zinc-blende mercury telluride, at 4 GPa by GGA-PBEsol (remark: without LO-TO splitting) → highest zone-center phonon frequency 129 cm⁻¹ [measured: HgTe (zinc blende, F-43m): highest zone-centre phonon = 116 cm⁻¹ (film, 1.5 K, resonant Raman scattering)]
FrGaS2 [C2/c] by r²SCAN (remark: without LO-TO splitting) → highest zone-center phonon frequency 389 cm⁻¹
NbOCl$_{2}$Br [C2/m], at 4 GPa by PET-OMat-S+D3(BJ) (machine-learned potential) (remark: without LO-TO splitting) → highest zone-center phonon frequency 420 cm⁻¹
LiAu$_{5}$Al [P4/mmm] by PET-OMat-S (machine-learned potential) (remark: without LO-TO splitting) → highest zone-center phonon frequency 298 cm⁻¹
27R-silicon carbide [R3m], -2% uniaxial strain along [0001] by r²SCAN (remark: without LO-TO splitting) → highest zone-center phonon frequency 995 cm⁻¹ [measured: unstrained SiC (3C (zinc blende), F-43m): highest zone-centre phonon = 797.5 cm⁻¹ (292 K, FTIR reflectance)]
NaPt$_{2}$Te$_{3}$ [R-3m] by PET-OMAD-S+D3(BJ) (machine-learned potential) (remark: doubtful: it relaxed to a cell whose proportions differ from the given one's by over 8%; without LO-TO splitting) → highest zone-center phonon frequency 202 cm⁻¹
Ca$_{2}$VO$_{4}$ [I4/mmm], on the lattice of Sr2VO4 by r²SCAN (remark: without LO-TO splitting) → highest zone-center phonon frequency 556 cm⁻¹
Li2B2STe2Se [C2] by GGA-PBEsol (remark: without LO-TO splitting) → highest zone-center phonon frequency 635 cm⁻¹